Q: What does DFT (PBEsol) give for MnZn in Pm$\bar{3}$m, no. 221 (remark: not the ground state)?
A: The magnetic moment is 1.4 μB/atom.

Task: estimate the DFT (PBEsol) result for GaAl$_{4}$Sb$_{5}$ in Imm2, no. 44 (+2% uniaxial strain along [010], other dimensions held) (remark: doubtful).
Answer: electron effective mass 0.16 m_e

Q: What does MS2 give for W$_{2}$S$_{3}$Se in P3m1, no. 156?
A: The computed band gap is 0.9 eV.

Q: What does DFT (PBEsol) give for a 2D form of MnBi$_{2}$Se$_{4}$?
A: The lowest optical phonon at the zone centre (negative if imaginary) is 29.08 cm⁻¹.

Task: estimate the PBE0@PBE result for CsPbI$_{2}$Br in Pmmm, no. 47 (started as P21/m).
Answer: computed band gap 3.5 eV

Q: What does rigid-ion Morse (force field) give for Mg$_{2}$SiGeO$_{6}$ in R3, no. 146 (+0.5% biaxial strain in the (0001) plane)?
A: The energy relative to the unstrained cell is 0.727 meV/atom and the mean in-plane stress, positive in tension is 2.405 GPa.

Task: estimate the DFT (PBE) result for K$_{2}$AgF$_{4}$ in C2/m, no. 12.
Answer: formation energy -2.0 eV/atom

Q: What does r2SCAN meta-GGA give for BaPbZr$_{2}$O$_{6}$ in I$\bar{4}$2m, no. 121?
A: The density is 7.137 g/cm³, the mean distance to the nearest neighbour is 2.229 Å, the lattice constant a is 5.870 Å, the lattice constant c is 8.413 Å and the mean distance from the Ba site to its 8 nearest neighbours is 2.861 Å.

Task: estimate the DFT (PBEsol) result for GaAs in P6$_{3}$/mmc, no. 194.
Answer: formation energy 0.0 eV/atom
In experiments on GaAs (F-43m), the formation enthalpy is -71 kJ/mol (298 K).

Q: What does PBE0@PBE give for InAl$_{2}$N$_{3}$ in Cc, no. 9 (-0.75% biaxial strain in the (010) plane)?
A: The computed band gap is 3.9 eV.

Q: What does PET-OMat-S (machine-learned potential) give for NiIn$_{2}$O$_{4}$ spinel (remark: without LO-TO splitting)?
A: The highest zone-center phonon is 557 cm-1.

Q: What does PET-OMAD-S (machine-learned potential) give for CaC$_{2}$-I?
A: The volume is 15 Å³/atom.
Experiment gives CaC2 (P-1) a volume of 16.32 Å³/atom (diffraction).

Q: What does LAK give for delta-TaN (remark: doubtful)?
A: The density of states within about 0.2 eV of the Fermi level is 0.373 states/eV per atom.

Q: What does DFT (PBEsol) give for Ti2Hf3Nb2C7 in Imm2 (+1.5% biaxial strain in the (001) plane, other dimensions held)?
A: The density of states within about 0.4 eV of the Fermi level is 0.250 states/eV per atom, the energy relative to the unstrained cell is 10.19 meV/atom and the mean in-plane stress, positive in tension is 9.562 GPa.

Q: What does DFT (PBE) give for GeInGaS$_{4}$ in I$\bar{4}$m2, no. 119 (on the lattice of GeBiGaS4)?
A: The computed band gap is 0.0 eV.

Task: estimate the PBE+D3 result for a 2D form of Bi$_{3}$SbS$_{3}$Te$_{3}$ (-2% biaxial strain in its plane).
Answer: hole mass (harmonic mean over directions) 0.313 m_e